First-principles data

When an arsenic dopant on a phosphorus site (site 1 of 6) in ordered In0.5Al0.5P (space group #8) (1 in 18) is calculated with GW (G₀W₀@PBEsol), the computed widest gap near the Fermi level is 1.875 eV and the computed gap between filled and empty levels is 1.875 eV. Measurements on In0.5Al0.5P (zincblende random alloy, F-43m) find a smallest direct gap of 2.6 eV (film, low-temperature optical absorption).

When ditungsten trinitride (W2N3) (space group #8) is calculated with MS0 (remark: doubtful: the average over energy may be far from the value at the Fermi level itself, and can even change the other way), the density of states within about 0.4 eV of the Fermi level is 0.087 states/eV per atom.

When RbGdO2 (space group R-3m) is calculated with GGA-PBEsol, the volume is 17.3 Å³ per atom. Measurements on it find a volume of 17.79 Å³/atom (diffraction).

We ran M05 on a vanadium dopant on a copper site in copper metasilicate (CuSiO3) (space group #51) (25% V) (remark: not the ground state) and found that its computed gap between filled and empty levels is 0.000 eV, its net spin moment of the cell is 4 μB and its largest spin moment on one atom is 1.818 μB.

We ran GGA-PBEsol on a neutral missing zirconium atom in Zr2AgIn (space group #123) (32-atom cell) and found that its density of states within about 0.4 eV of the Fermi level is 0.825 states/eV per atom.

We ran WC on a neutral aluminum antisite on the iron site in FeAl5 (space group #140) (24-atom cell, Al-rich) (remark: doubtful: it includes the strain energy of another functional's geometry) and found that its formation energy is 0.64 eV.

When a neutral germanium self-interstitial in Sn3Ge8C3 (space group #8) (42-atom cell, from the pure elements) is calculated with LDA (remark: doubtful: it includes the strain energy of another functional's geometry), the formation energy is 1.25 eV.

When the (001) facet of rock-salt lead polonide (16.4 Å film) is calculated with HSE, the ionization potential is 4.71 eV.